{"formula": "AlGaIn2Se6", "sg": "Cm", "xc": "HSE06@PBE", "calculated smallest direct gap [eV]": 1.504}
{"formula": "ZrSnO4", "sg": "P-4m2", "xc": "HSE06@PBE", "calculated smallest direct gap [eV]": 3.352}
{"formula": "In3TeSeS", "sg": "Cm", "xc": "PBE+D3(BJ)", "shortest distance from S to its first shell of neighbours [Å]": 2.542, "longest distance from S to its first shell of neighbours [Å]": 2.585}
{"formula": "GeSi2O6", "sg": "C2", "case": "-3% uniaxial strain along [100], other dimensions held", "xc": "PBEsol", "mean electron effective mass [m_e]": 0.52}
{"formula": "As2O5", "sg": "Fdd2", "case": "+1.2% biaxial strain in the (100) plane", "xc": "LDA", "calculated smallest direct gap [eV]": 2.558}
{"formula": "TiSiC2", "sg": "P3m1", "case": "-2.4% uniaxial strain along [1-100]", "xc": "PBE", "calculated smallest direct gap [eV]": 0.924}
{"formula": "CuAgB2C2", "sg": "P-3m1", "xc": "PBEsol", "density of states within about 0.2 eV of the Fermi level [states/eV per atom]": 0.181}
{"formula": "ordered Sn0.25Si0.25Ge0.5", "sg": "P-4m2", "xc": "HSE06", "remark": "doubtful: the step to a band edge, which was taken from another method's bands, may not hold here", "calculated band gap [eV]": 0.60}
{"formula": "As4O4SeTe", "sg": "C2/m", "xc": "PBE+D3(BJ)", "remark": "doubtful: the gap is so narrow that the bands may be crossed or inverted", "calculated band gap [eV]": 0.04}
{"formula": "rocksalt TiN", "sg": "Fm-3m", "xc": "r²SCAN", "density of states within about 0.2 eV of the Fermi level [states/eV per atom]": 0.408, "mean Fermi velocity [10⁵ m/s]": 7.309}
{"formula": "Lu2Si2O7", "sg": "Fd-3m", "case": "on the lattice of Lu2Ti2O7", "xc": "PBEsol", "lowest optical phonon at the zone centre (negative if imaginary) [cm⁻¹]": -51.04, "mean electronic relative permittivity": 4.259, "long-wavelength refractive index (mean over directions)": 2.064, "birefringence (extraordinary less ordinary index)": 0.000, "observed": "Lu2Si2O7 (C2/m): refractive index = 1.74 (Ce-doped)"}
{"formula": "GeSi5", "sg": "C2/m", "xc": "PBEsol", "volume [Å³/atom]": 20.5}
{"formula": "PdBeF6", "sg": "R-3", "case": "-3.6% biaxial strain in the (0001) plane", "xc": "HSE06@PBE", "calculated smallest direct gap [eV]": 3.744}
{"formula": "RbSb2", "sg": "Fd-3m", "xc": "PET-OMAD-S (machine-learned potential)", "bulk modulus [GPa]": 35}
{"formula": "SnCd4SiO8", "sg": "I-4", "case": "+1.5% uniaxial strain along [001], other dimensions held", "xc": "PBEsol", "mean distance to the nearest neighbour [Å]": 1.919, "shortest distance from Si to its first shell of neighbours [Å]": 1.659, "longest distance from Si to its first shell of neighbours [Å]": 1.659}
{"formula": "Co4CaO8", "sg": "R-3m", "case": "+2% uniaxial strain along [0001]", "xc": "PET-OMat-S (machine-learned potential)", "volume [Å³/atom]": 11.9}
{"formula": "alpha-cristobalite SiO2", "sg": "P41212", "xc": "rigid-ion Morse (force field)", "shear modulus (Hill average) [GPa]": 39.02, "Young's modulus (Hill average) [GPa]": 66.79, "elastic constant C11 [GPa]": 61.54, "elastic constant C12 [GPa]": 8.67, "elastic constant C13 [GPa]": -4.76, "elastic constant C33 [GPa]": 40.92, "observed": "shear modulus = 39.1 GPa (Hill average of Brillouin-scattering elastic constants), Young's modulus = 65.2 GPa (low cristobalite), C11 = 59.4 GPa (Brillouin scattering), C12 = 3.8 GPa (Brillouin scattering), C13 = -4.4 GPa (Brillouin scattering), C33 = 42.4 GPa (Brillouin scattering)"}
{"formula": "Ca4CCl4", "sg": "I4/mmm", "xc": "PBEsol", "volume [Å³/atom]": 21.1}
{"formula": "SnGeSi2O8", "sg": "Immm", "case": "at 6 GPa", "xc": "PBEsol", "lattice constant a [Å]": 5.723, "lattice constant b [Å]": 6.101, "lattice constant c [Å]": 6.250, "density [g/cm³]": 5.715, "mean distance to the nearest neighbour [Å]": 1.812, "shortest distance from O to its first shell of neighbours [Å]": 1.766}
{"formula": "rutile TiO2", "sg": "P42/mnm", "case": "+2% uniaxial strain along [001], other dimensions held", "xc": "PBEsol", "remark": "without LO-TO splitting", "highest zone-center phonon frequency [cm-1]": 774, "observed": "unstrained TiO2 (rutile, P42/mnm): highest zone-centre phonon = 826 cm⁻¹ (Raman-active B2g mode)"}
{"formula": "rutile NbO2", "case": "at 12 GPa", "xc": "optB88-vdW", "density of states within about 0.2 eV of the Fermi level [states/eV per atom]": 0.446}
{"formula": "PtSnS2Se2", "case": "sheet, +1% uniaxial strain in its plane, at right angles to a shortest lattice vector", "xc": "PBE0@PBE", "remark": "doubtful", "ionization energy [eV]": 6.35}
{"formula": "As4Se4BrClI2", "case": "sheet, +2.25% uniaxial strain along a shortest lattice vector, other dimensions held", "xc": "PBE", "hole mass (harmonic mean over directions) [m_e]": 1.124}
{"formula": "CoPd3B4", "sg": "Pm", "xc": "r²SCAN", "density of states within about 0.2 eV of the Fermi level [states/eV per atom]": 0.397}
{"formula": "CrV3O8", "sg": "Cmmm", "xc": "HSE06", "largest spin moment on one atom [μB]": 2.299}
{"formula": "rocksalt CrN", "xc": "LDA", "remark": "not the ground state", "volume [Å³/atom]": 8.0, "observed": "volume = 8.92 Å³/atom (diffraction)"}
{"formula": "Tl3AsSe3", "sg": "R3m", "xc": "r²SCAN", "volume [Å³/atom]": 30.1, "observed": "volume = 28.50 Å³/atom (diffraction)"}
{"formula": "GeBiSbTe4", "sg": "R3m", "case": "-1% biaxial strain in the (0001) plane", "xc": "PBEsol", "volume [Å³/atom]": 29.5}
{"formula": "CuLiS", "sg": "P4/nmm", "xc": "PBEsol", "volume [Å³/atom]": 14.0}
{"formula": "Mg2CdZnS4", "sg": "Pm", "xc": "PBEsol", "shortest distance from Zn to its first shell of neighbours [Å]": 2.335, "longest distance from Zn to its first shell of neighbours [Å]": 2.373}
{"formula": "Hf3SnO8", "sg": "P3m1", "case": "+1.6% biaxial strain in the (0001) plane", "xc": "SevenNet-0 (machine-learned potential)", "energy relative to the unstrained cell [meV/atom]": 3.791, "mean in-plane stress, positive in tension [GPa]": 1.259}
{"formula": "ordered Mg0.5Zn0.5Te", "sg": "P3m1", "case": "+2.4% biaxial strain in the (0001) plane", "xc": "LDA", "calculated band gap [eV]": 1.26}